First-principles data

Task: estimate the rVV10 result for C₆H₄BCl₃N₂S (C2/m) (remark: doubtful).
Answer: effective mass of electrons 4.25 m0

Task: estimate the GGA-PBEsol result for BaRh₂Sb₂ (I4/mmm).
Answer: average volume per atom 24.0 Å³/atom

Task: estimate the HSE result for LiO₂Yb (R3̄m) (remark: 4f levels left out).
Answer: computed VBM–CBM gap 6.32 eV

Q: What does r²SCAN give for BiIn (P6̄m2)?
A: The theoretical density is 9.034 g/cm^3.

Task: estimate the GGA-PBEsol result for Fe₄Ni₃ (I4/mmm) (-1.2% uniaxial strain along [001]).
Answer: computed VBM–CBM gap 0.00 eV

Q: What does HSE give for Mn₄Pt₃ (R3) (at 15 GPa) (remark: not the ground state; doubtful)?
A: The average volume per atom is 14.4 Å³/atom.

In experiments on unstrained K2O4U (I4/mmm), the volume is 17.62 Å³/atom (diffraction).
Task: estimate the MACE-MPA-0 (machine-learned potential) result for K₂O₄U (I4/mmm) (+3% biaxial strain in the (100) plane).
Answer: average volume per atom 19.3 Å³/atom

Q: What does PET-OMat-S (machine-learned potential) give for Ag₃InPd₃Sb (Imm2) (-2.4% biaxial strain in the (010) plane)?
A: The average volume per atom is 17.6 Å³/atom.

Task: estimate the GGA-PBEsol result for Li₂Rb₂Te₄Zr (C222).
Answer: speed of sound (shear waves, polycrystal) 1.391 km/s and θ_D from the mean sound velocity 141.3 K

Task: estimate the v2-sregTM result for HgGeS (P3m1).
Answer: median energy of optical transitions 2.905 eV

Task: estimate the r²SCAN result for RbLi2CrO4 (I-42m) (spins alternating (001) planes).
Answer: average volume per atom 13.2 Å³/atom

Q: What does WC give for C₃Si₅ (P4̄m2) (on the lattice of Ge5C3)?
A: The DOS near E_F (about ±0.2 eV) is 0.256 states/eV per atom.

Task: estimate the GGA-PBEsol result for Na3SbSe4 (I-43m) (on the lattice of Na3SbS4) (remark: without LO-TO splitting).
Answer: top zone-centre optical mode 258 cm^-1

Q: What does r²SCAN give for Au₂NbPd₉ (I4/mmm)?
A: The average volume per atom is 15.5 Å³/atom.

Task: estimate the GGA-PBEsol result for MoPd (R3̄m).
Answer: average volume per atom 14.8 Å³/atom

Q: What does GGA-PBEsol give for OScSn (P4/nmm)?
A: The average volume per atom is 17.1 Å³/atom.

Q: What does GGA-PBEsol give for TiNbSn2As2 (P4mm)?
A: The DOS near E_F (about ±0.2 eV) is 0.333 states/eV per atom, the arithmetic mean of the Voigt and Reuss shear moduli is 60.43 GPa, the Young's modulus E in the Hill approximation is 154.4 GPa, the single-crystal elastic constant C11 is 188.9 GPa, the single-crystal elastic constant C12 is 109.2 GPa and the single-crystal elastic constant C13 is 50.71 GPa.

Task: estimate the r²SCAN result for Al₂AuLiSe₄ (I4̄2m).
Answer: average volume per atom 23.6 Å³/atom

Q: What does r²SCAN give for Pb2ZnHgTe4 (P2/m) (at 4.5 GPa)?
A: The unit-cell parameter a is 7.421 Å, the lattice parameter b is 4.270 Å, the c-axis length is 7.462 Å, the theoretical density is 8.866 g/cm^3, the nearest-neighbor distance averaged over all atoms is 2.954 Å and the d_min(Hg–first shell) is 2.969 Å.

Task: estimate the SCAN+rVV10 result for Ga₂Hf₂Nb (P4/mbm).
Answer: DOS near E_F (about ±0.2 eV) 0.827 states/eV per atom

Task: estimate the GGA-PBEsol result for CoNiRuSi₆ (Imm2).
Answer: average volume per atom 13.4 Å³/atom

Task: estimate the GGA-PBEsol result for ordered Ba₀.₅Sr₀.₅MgAg (Cmmm).
Answer: DOS near E_F (about ±0.4 eV) 0.695 states/eV per atom and energy difference ΔE with respect to the Fmm2 ordered configuration 0.992 meV atom⁻¹

Q: What does revTPSS give for BaZn2As2 (P-3m1)?
A: The absorption edge at α = 10 μm⁻¹ is 1.427 eV, the optical reflectivity at a wavelength of 589 nm is 40.72 %, the refractive index at a wavelength of 589 nm is 3.841, the optical extinction coefficient at a wavelength of 589 nm is 1.575, the refractive index at a wavelength of 193 nm is 1.012 and the optical extinction coefficient at a wavelength of 193 nm is 2.261.

Q: What does revTPSS give for C₄Si₃Ta (Amm2)?
A: The computed VBM–CBM gap is 0.00 eV.

Q: What does GAM give for Co₆Ni₂Ru (Immm)?
A: The DOS near E_F (about ±0.2 eV) is 1.190 states/eV per atom, the spin polarisation in the vicinity of the Fermi level is -72.46 % and the largest local spin magnetic moment μ_spin is 1.904 μB.

Q: What does r²SCAN give for CoIrMo₄Si₂ (P4̄m2)?
A: The magnetic moment per atom is 0.20 μB/atom.

Q: What does HSE give for BeSe₂Zn (Cc)?
A: The ΔE_f is -0.88 eV/atom.

As measured, unstrained Ge3Ru2 (tetragonal (high-temperature), P-4c2) has a band gap of 0.34 eV (high-temperature phase, from resistivity, resistivity vs temperature).
Q: What does HSE give for Ge₃Ru₂ (R3̄c) (+1% biaxial strain in the (10-10) plane, other dimensions held)?
A: The computed VBM–CBM gap is 0.91 eV.

Measurements on SiO2 (amorphous) find an electron mass of 0.5 m_e (film, tunnelling effective mass, thermally grown thin oxide, Fowler-Nordheim tunnelling).
Q: What does r²SCAN give for coesite (SiO2) (C2/c) (+2% biaxial strain in the (100) plane, other dimensions held)?
A: The effective mass of electrons is 0.47 m0.

Q: What does rVV10 give for SbCl3 (P-31m)?
A: The average volume per atom is 29.5 Å³/atom.

Task: estimate the PET-OMat-S (machine-learned potential) result for C₃Ga₂V₅ (R3̄m) (remark: without LO-TO splitting).
Answer: top zone-centre optical mode 684 cm^-1

Q: What does GGA-PBEsol give for FeO₆Pb₂Ta (Pmm2) (-1% uniaxial strain along [001]) (remark: not the ground state)?
A: The magnetic moment per atom is 0.38 μB/atom.